Comparing methods with experiment: Debye temperature

C15 SrIr2
- expt.: 180 K (calorimetric, T³ term of the low-temperature heat capacity)
- expt.: 214 K (cubic Laves phase C15 (MgCu2 type), ceramic, calorimetric, specific heat)
- calculated, r2SCAN meta-GGA: 263 K
- calculated, PET-OMAD-S (machine-learned potential): 248.4 K
- calculated, DFT (PBEsol): 257.2 K

CrSiTe3 (R-3)
- expt.: 254 K (trigonal layered van der Waals, calorimetric, low-temperature heat capacity)
- calculated, r²SCAN+rVV10: 204 K

Ca3Al2Si3O12 (Ia-3d)
- expt.: 816 K (single crystal, from elastic constants, mean sound speed from measured single-crystal elastic constants)
- expt.: 819 K (298 K, from elastic constants)
- expt.: 824 K (grossular garnet, 300 K)
- calculated, DFT (PBE): 787 K
- calculated, DFT-LDA: 826 K
- calculated, PBE0: 825 K

HgCr2S4 (Fd-3m)
- expt.: 240 K (calorimetric, low-temperature specific heat)
- calculated, r2SCAN meta-GGA: 315 K

alpha-CsCl
- expt.: 174 K (CsCl structure, 0 K, calorimetric, low-temperature limit, low-temperature specific heat)
- expt.: 176 K (CsCl type, 298 K)
- expt.: 159 K (from elastic constants)
- expt.: 175 K
- calculated, DFT (PBEsol): 165.6 K
- calculated, DFT-LDA: 187 K
- calculated, r2SCAN meta-GGA: 167 K

SrPdGe3 (I4mm)
- expt.: 268 K (polycrystal, calorimetric, low-temperature heat capacity)
- calculated, HSE06 hybrid DFT: 249.1 K
- calculated, DFT (PBEsol): 274.3 K
- calculated, r2SCAN meta-GGA: 262 K

rock-salt NdN
- expt.: 300 K
- calculated, r2SCAN meta-GGA: 468 K

YbMnSb2 (P4/nmm)
- expt.: 204 K (tetragonal layered, single crystal, calorimetric, low-temperature specific heat in 9 T)
- calculated, r2SCAN meta-GGA: 231 K

CO2-I
- expt.: 151.8 K (calorimetric, low-temperature limit)
- expt.: 140 K (solid, calorimetric, from low-temperature heat capacity)
- calculated, r²SCAN+rVV10: 258 K

parkerite-type Pd3Bi2Se2
- expt.: 150 K (polycrystal, calorimetric, relaxation calorimetry)
- calculated, r2SCAN meta-GGA: 143 K

ThCr2Si2-type BaCo2As2 (I4/mmm)
- expt.: 312 K (tetragonal ThCr2Si2-type, calorimetric, relaxation calorimetry)
- expt.: 302 K (calorimetric, T^3 term of low-temperature heat capacity)
- calculated, r2SCAN meta-GGA: 306 K

CeB6 (Pm-3m)
- expt.: 381 K (298 K, from elastic constants)
- calculated, r2SCAN meta-GGA: 789.9 K
- calculated, DFT-LDA: 750 K
- calculated, DFT (PBE): 727 K